{"compound": "EuCd2SbAs", "space_group": "P-3m1", "system": "2 + 2 superlattice", "method": "PBE", "heat of formation [eV atom⁻¹]": -0.56}
{"compound": "HfSnO4", "space_group": "P2_1/c, No. 14", "method": "PBE", "volume per atom [Å³ per atom]": 12.7}
{"compound": "Co", "space_group": "Fm-3m", "method": "SevenNet-l3i5 (machine-learned potential)", "volume per atom [Å³ per atom]": 10.9, "lab value": "volume = 11.13 Å³/atom (291 K, diffraction)"}
{"compound": "CuAu-ordered InGaSb2", "space_group": "P-4m2", "method": "PET-OMat-S (machine-learned potential)", "volume per atom [Å³ per atom]": 33.2}
{"compound": "niobium(IV) sulfide", "system": "2D sheet, bilayer, 180° twist, S on top of S", "method": "PBE+D3(BJ)", "a [Å]": 3.327, "mean NN distance [Å]": 2.468, "geometric thickness (center to center of the outermost atoms) [Å]": 9.447, "centre-to-centre interlayer spacing [Å]": 6.338}
{"compound": "Y2TaNbO8", "space_group": "P-1, No. 2", "system": "superlattice with a 2 + 2 repeat", "method": "MACE-MPA-0 (machine-learned potential)", "volume per atom [Å³ per atom]": 12.7}
{"compound": "Cu2ScAlO4", "space_group": "P-6m2", "system": "2 + 2 superlattice", "method": "rigid-ion Morse (force field)", "volume per atom [Å³ per atom]": 11.3}
{"compound": "double perovskite barium manganese tungstate", "method": "PBEsol", "volume per atom [Å³ per atom]": 13.7}
{"compound": "potassium aluminium tetrafluoride", "space_group": "I-4m2, No. 119", "method": "rSCAN", "calculated band-gap energy [eV]": 7.45}
{"compound": "InSbSe2Te", "system": "2D sheet, parallel-stacked bilayer, Te on top of In", "method": "PBE+D3(BJ)", "workfunction [eV]": 5.61}
{"compound": "chromium disulfide", "space_group": "I-42d, No. 122", "method": "TPSS", "largest on-site spin moment [Bohr magnetons]": 2.208}
{"compound": "PtSSe", "system": "sheet, two layers, parallel, S over Se", "method": "HSE06", "calculated E_g^dir [eV]": 1.609}